Calculated properties

Ag(NO3)2 [C2/c] was studied in r²SCAN+rVV10, where its largest atom-resolved magnetic moment equals 0.35 μ_B, its magnetization equals 0.00 T and its min(E_non-FM) − E_FM equals -41 meV per magnetic atom. Within r²SCAN0, Ba27O26Se [Fm-3m] (no spin) is found to have a calculated E_g of 4.2 eV. Within r²SCAN+rVV10, Bi6TeO12 [R-3] is found to have a net magnetization of 0.0 μB per atom. Within r²SCAN+U, BaMn2Fe4O11 [P63/mmc] is found to have a bulk modulus B of 194 GPa. Within r²SCAN+rVV10, Ba2Sb2S5 [Pca2_1] is found to have a calculated density of 4.38 g/cm3, an energy above the convex hull of competing phases of 30 meV per atom and a cohesive energy of 4.15 eV/atom. Within r2SCAN, LuCoO3 perovskite is found to have a modulus of rigidity of 114 GPa and a modulus of elasticity of 294 GPa. AgZnGaTe3 [Cm] was studied in r²SCAN+rVV10, where its volume per atom equals 30 A^3/atom. The (041) surface of LaCu4Si2 [Cmmm] was studied in RPBE, where its energy of nitrogen adsorption with the revised Perdew–Burke–Ernzerhof (RPBE) functional equals -0.55 eV. Within r2SCAN, YRu2SiC [Cmcm] is found to have a volume per atom of 15 A^3/atom. Within r2SCAN, a La2GeS(10-14) slab [R-3m] (remark: on (10−14), next to La) is found to have a dissociative adsorption barrier of gas-phase H2 (r2SCAN) of 0.245 eV, a H2 dissociation barrier relative to the adsorbed molecule at the r2SCAN level of 0.38 eV and a H2 dissociation TS energy (r2SCAN) of 0.25 eV. Within r²SCAN+rVV10, MnPdTe4 [C2/m] is found to have an energy cost of exfoliation per unit area (ΔE_exf) of 28.85 meV Å⁻². A neutral O vacancy in Sr6YGa(BO3)6 [R-3] (O-rich) was studied in r²SCANh, where its E_f equals 6.1 eV. TaSiAs [P4/nmm] was studied in r2SCAN, where its formation energy from the elements equals -0.5 eV/atom. The neutral sulfur vacancy in spinel Y2CdS4 was studied in r2SCAN, where its change in net spin moment caused by a single vacancy equals 0.00 μ_B. Sc2Ti2O7 [Fd-3m] was studied in r²SCAN+rVV10, where its volume per atom equals 11 A^3/atom. Nb3Cd2N [P4132] was studied in r2SCAN, where its formation energy from the elements equals -0.4 eV/atom. Within r2SCAN, tetragonal CeC2 is found to have a calculated density of 5.87 g/cm3, an energy above the convex hull of competing phases of -1 meV per atom, a cohesive energy of 6.71 eV/atom and a density of states at the Fermi level of 0.66 per eV per atom. As measured, CeC2 (I4/mmm) has a density of 5.47 g/cm³. Within r²SCAN+rVV10, AgAl5O8 [F-43m] is found to have a calculated density of 4.51 g/cm3, an energy above the convex hull of competing phases of 225 meV per atom and a cohesive energy of 6.01 eV/atom. Within r²SCANh, Be16Ge15SbAs32 [P-4] is found to have a calculated density of 4.92 g/cm3 and an energy above the convex hull of competing phases of 22 meV per atom. WGa31Sb8As24 [R3m] was studied in r²SCAN+rVV10 (remark: the magnetic order is undecided), where its largest atom-resolved magnetic moment equals 0.54 μ_B, its magnetization equals 0.00 T, its magnitude of the spin polarisation of the Fermi-level density of states equals 0.00 % and its min(E_non-FM) − E_FM equals -2 meV per magnetic atom. Within r²SCAN+rVV10, the neutral selenium vacancy in PdRh2Se4 [C2/m] (Se-rich) is found to have an E_f of 1.7 eV. a Ba2Cu5Si4(001) slab [C2/m] was studied in r2SCAN (remark: on (001), N next to Cu, H to Ba and Si), where its NH3 dissociation barrier relative to the adsorbed molecule at the r2SCAN level equals 0.87 eV, its dissociative adsorption barrier of gas-phase NH3 (r2SCAN) equals 0.19 eV and its NH3 dissociation TS energy (r2SCAN) equals 0.192 eV. monoclinic Ba2BiTaO6 was studied in r²SCAN, an upper bound, where its potential well depth ΔE of the polar state equals 0.0 meV per atom and its ferroelectric switching barrier equals 0.0 meV per atom. Within G₀W₀@r²SCAN (with r²SCAN's spin-orbit coupling added), Ag2In2Se3S [C2] is found to have a calculated G0W0+SOC direct band gap of 1.17 eV and a calculated E_g,dir − E_g (G0W0+SOC) of 0.00 eV. a GdMoB4(211) slab [Pbam] was studied in r2SCAN, where its adsorption energy E_ads of H at the r2SCAN level equals -1.43 eV, its *OH adsorption energy ΔE from r2SCAN equals -2.198 eV and its r2SCAN adsorption energy of H relative to that of OH equals 0.77 eV. Within r2SCAN, Sr10Bi4O3 [I4/mmm] is found to have a net magnetization of 0.0 μB per atom. Within RPBE, a rock salt DyS(100) slab is found to have an energy of nitrogen adsorption with the revised Perdew–Burke–Ernzerhof (RPBE) functional of 1.21 eV. Ba3SiO5 [I4/mcm] (pH: 7) was studied in a Pourbaix diagram (r²SCAN, with tabulated energies of ions and oxides), where its Gibbs free energy relative to the stable Pourbaix phases at 1.23 V and pH 7 equals 0.50 eV/atom, its atomic fraction lost to dissolution or gas evolution at pH 7 and 1.23 V (excluding O and H) equals 100 % and its V(O-containing solid products)/V(parent) at pH 7, E = 1.23 V equals 0.0. Within RPBE, keithconnite (Pd20Te7) (remark: +4.21 eV on another face) is found to have a ΔE_ads(OOH) at the RPBE level of 3.91 eV. Within G₀W₀@r²SCAN, Zn3BeS4 [I-42m] (start: r²SCAN) is found to have a minimum direct G0W0 band gap (r2SCAN starting point) of 4.34 eV and a lowest direct bandgap relative to the fundamental bandgap (one-shot GW from r2SCAN) of 0.00 eV. The (11-22) surface of Ni5CuSi3 [P63/mcm] (no spin) was studied in r2SCAN, where its work function φ equals 4.9 eV. Within r2SCAN, ordered Mg0.5Hg0.5Se [Pmn2_1] is found to have a calculated density of 5.71 g/cm3, an energy above the convex hull of competing phases of 16 meV per atom and a cohesive energy of 2.66 eV/atom.